First-principles data

Crystal, Space group, Case, Method, Remark, Result, measured
SnGe3, R3m, -, r2SCAN, -, a-axis lattice constant 4.179 Å; unit-cell parameter c 20.50 Å, -
Sb4S5Se, Cm, "two-dimensional crystal, thickness 1 layer", revPBE+D3(BJ), doubtful, EA 4.53 eV, -
TiNbMn2Fe2, Cmc21, -, PET-OMat-S (machine-learned potential), -, compression modulus 160 GPa, -
DyLaCdZn, F-43m, "(110) face, 5.2 Å thick film", LDA, -, DOS within ~0.2 eV of EF 3.256 states/eV per atom; spin polarization ratio near the Fermi energy -61.05 %; maximum site-projected spin moment 4.512 Bohr magnetons, -
RbKLa2Te4, C2/m, "(010) face, 4.7 Å thick film", vdW-DF-cx, doubtful: it includes the strain energy of another functional's geometry, surface energy per unit area 0.50 J m⁻², -
Bi3SbTe6, Pm, "two-dimensional crystal, thickness 1 layer", HSE06@PBE, -, ionisation energy 5.43 eV, -
γ-TiCu, P4/nmm, -, LDA, -, atomic volume 13.4 Å³/atom, volume 14.22 Å³/atom (diffraction)
ScAg2Al, Fm-3m, "(110) face, 6.9 Å thick film", PBE, -, DOS within ~0.2 eV of EF 0.585 states/eV per atom, -
K, Im-3m, "(111) surface, 16.8 Å film", RPBE, doubtful: it includes the strain energy of another functional's geometry, surface energy per unit area 0.11 J m⁻², "K (bcc, Im-3m): mean surface energy 0.149 J/m²"
WSeTe, -, "neutral V_Te in a sheet, 36-atom supercell, elemental reference states", MACE-MPA-0 (machine-learned potential), -, defect formation enthalpy ΔHf 1.15 eV, -
Ti4Si3Ge, Fmmm, -, PBE, -, DOS within ~0.4 eV of EF 0.626 states/eV per atom, -
Ag6InSn, Pmm2, "neutral V_Ag (site 4 of 4), simulation box of 32 atoms", PBE, -, DOS within ~0.4 eV of EF 0.316 states/eV per atom, -
HfZr, P-6m2, "(11-20) face, 16.1 Å thick film", PBE, -, average nearest-neighbor distance 3.088 Å; slab thickness d between the centres of the outermost atoms 14.20 Å; shortest interatomic distance d_min 3.005 Å, -
tetragonal BaNi2As2, I4/mmm, "(100) surface, 6.2 Å film", PBEsol, -, DOS within ~0.2 eV of EF 0.769 states/eV per atom, -
InGa3Sb4, P-4m2, "neutral In_i, 32-atom supercell, elemental reference states", r2SCAN, -, defect formation enthalpy ΔHf 2.00 eV, -
SbTaSe4, Cm, -, r2SCAN, -, DOS within ~0.2 eV of EF 0.283 states/eV per atom, -
SrCaTi2O6, I-42m, -, MACE-MPA-0 (machine-learned potential), -, atomic volume 11.9 Å³/atom, -
Nb2WVO8, P2/m, "Se_O (next to 2 Nb and 1 W), on 1 of 16 sublattice sites", LDA, -, a-axis lattice constant 4.900 Å; unit cell dimension b 2.879 Å; unit-cell parameter c 9.627 Å; mean dopant-site bond length (CN = 3) 2.405 Å; relative variation of the volume per atom 5.066 %, -
YSc4N5, Immm, -, PET-MAD-S 1.6 (machine-learned potential), -, formation energy from the elements -2.14 eV atom⁻¹, -
InSb, -, "(110) face, 14.1 Å thick film", r2SCAN, doubtful: it includes the strain energy of another functional's geometry, surface energy per unit area 0.44 J m⁻², -
Sc5Cl8, C2/m, -, r2SCAN+rVV10, doubtful, DOS within ~0.4 eV of EF 0.324 states/eV per atom, -
WMo3N4, P-3m1, "O_N (next to 6 Mo), 25% O-doped", LDA, -, DOS within ~0.4 eV of EF 0.538 states/eV per atom, -
TaSiC2, R3m, "(11-20) face, 6.4 Å thick film", PBE, -, ionisation energy 4.30 eV, -
gamma-SnF2, -, "(001) face, 10.2 Å thick film", LDA, doubtful: it includes the strain energy of another functional's geometry, surface energy per unit area 0.25 J m⁻², -
ZrNbC2, R-3m, "(11-20) face, 9.6 Å thick film", r2SCAN, -, DOS within ~0.2 eV of EF 0.361 states/eV per atom, -
GaSb, -, "(110) face, 13.2 Å thick film", PBE, -, EA 4.09 eV, "electron affinity 4.06 eV (single crystal, (110) face, photoelectric threshold minus gap)"
ZrAl3, C2/m, "neutral B_i, 32-atom host supercell, Al-rich regime", PET-OMAD-S (machine-learned potential), -, defect formation enthalpy ΔHf 1.41 eV, -
TiN, -, "(001) face, 8.5 Å thick film", PBE, -, calculated E_gap 0.00 eV, "bulk TiN (rock-salt (B1), Fm-3m): band gap 0 eV (a metal, no gap)"
Ge2STe, Pm, "neutral Ge-on-Te antisite, 32-atom cell", PBEsol, -, average outward relaxation of the first-neighbor shell around the defect -0.171 Å; maximum host-atom displacement 0.231 Å, -
Na2PdAs2, Cmcm, "(100) face, 12.0 Å thick film", HSE06@PBE, -, EA 2.85 eV, -
InBP2, R3m, "S_P (4-fold site), on 1 of 14 sublattice sites", PBEsol, -, substitution energy -0.52 eV, -
LiCrSSe, R3m, "(11-20) face, 7.2 Å thick film", PBE, -, ionisation energy 4.61 eV, -